DFT (LDA) gives HgBa2CuO4 (space group No. 123) (+3% biaxial strain in the (001) plane, other dimensions held) (remark: without LO-TO splitting) a highest-frequency Γ mode without LO–TO splitting of 616 1/cm. DFT (PBEsol) gives Cs2HfI6 (space group Fm-3m) (remark: without LO-TO splitting) a highest-frequency Γ mode without LO–TO splitting of 151 1/cm. rVV10 predicts that PdSeS (space group No. 29) (+0.75% biaxial strain in the (001) plane) (remark: without LO-TO splitting) has a highest-frequency Γ mode without LO–TO splitting of 344 1/cm. PET-OMAD-S (machine-learned potential) predicts that Li6PBi (space group No. 187) (+1.5% biaxial strain in the (0001) plane) (remark: without LO-TO splitting) has a highest-frequency Γ mode without LO–TO splitting of 475 1/cm. MACE-MPA-0 (machine-learned potential) predicts that LuBiGa2O6 (space group No. 123) (remark: without LO-TO splitting) has a highest-frequency Γ mode without LO–TO splitting of 752 1/cm. GFN1-xTB (tight binding) predicts that 3C-SiC (space group F-43m) (-1% biaxial strain in the (111) plane) (remark: without LO-TO splitting) has a highest-frequency Γ mode without LO–TO splitting of 709 1/cm. Measurements on unstrained SiC (3C (zinc blende), F-43m) find a highest zone-centre phonon of 797.5 cm⁻¹ (292 K, FTIR reflectance). PET-OMAD-S (machine-learned potential) predicts that Si2GeSn (space group No. 156) (-3% biaxial strain in the (0001) plane) (remark: without LO-TO splitting) has a highest-frequency Γ mode without LO–TO splitting of 387 1/cm. DFT (PBE) predicts that Zr2PtCu (space group P4/mmm) (remark: without LO-TO splitting) has a highest-frequency Γ mode without LO–TO splitting of 212 1/cm.